{"formula": "Ga2AlN3", "sg": "P3m1", "case": "-1.5% biaxial strain in the (0001) plane, other dimensions held", "xc": "HSE06@PBE", "calculated band gap [eV]": 3.86, "lab value": "Ga2AlN3 (alloy, P63mc): band gap = 4.09 eV (film, photoluminescence peak)"}
{"formula": "Al2AsInN2", "sg": "I-4m2", "xc": "LDA", "electronic DOS in a window of about ±0.2 eV centered on the Fermi energy [states/eV per atom]": 0.170}